Simulation summary

Compound & Symmetry & Case & Method & Remark & Result & expt. \\
\hline
Hf$_2$TiN$_3$ & P2/m, #10 & - & PBE & - & ΔE$_f$ -1.73 eV per atom & - \\
In$_3$ScAl$_2$N$_6$ & P31m, #157 & - & PET-MAD-S 1.6 (machine-learned potential) & - & atomic volume 13.5 Å³/atom & - \\
Ta2CN & P3m1 & -2% biaxial strain in the (0001) plane & r2SCAN & - & ε$_{zz}$ (z normal to the (0001) plane) 1.789 % & - \\
2H-copper indium oxide & P6$_3$/mmc, #194 & +3% uniaxial strain along [0001] & PBEsol & - & calculated lowest direct bandgap 0.535 eV & - \\
AuMnSb & P4/nmm, #129 & - & PW91 & - & magnetic moment 1.14 μ_B/atom & - \\
hcp osmium & - & +2.25% biaxial strain in the (0001) plane & LDA & - & softest optical mode frequency at q = 0 (negative if unstable) 170.3 cm-1 & - \\
rutile cobalt(II) fluoride & - & -2.4% biaxial strain in the (001) plane & PBEsol+U & - & atomic volume 11.3 Å³/atom & unstrained CoF2 (P42/mnm): volume 11.68 Å³/atom (293 K, diffraction) \\
KCdSb & P4/nmm, #129 & -3% biaxial strain in the (001) plane & PET-MAD-S 1.6 (machine-learned potential) & - & strain-induced change in total energy 8.793 meV per atom; ⟨σ$_∥$⟩ (tension positive) -1.545 GPa & - \\
trigonal tellurium & P3$_1$21, #152 & -3% biaxial strain in the (0001) plane & LDA & - & strain-induced change in total energy 9.181 meV per atom; ⟨σ$_∥$⟩ (tension positive) -1.642 GPa & - \\
MgLa$_2$O$_4$ & I4/mmm, #139 & - & LDA (VWN) & - & calculated E$_{gap}$ 2.33 eV & - \\
WHfV$_2$O$_8$ & Cmmm, #65 & - & PBE & doubtful: it includes the strain energy of another functional's geometry & ΔE$_f$ -2.46 eV per atom & - \\
BiSc$_3$Se$_2$Te$_4$ & R3m, #160 & - & LDA & doubtful: it includes the strain energy of another functional's geometry & ΔE$_f$ -1.10 eV per atom & - \\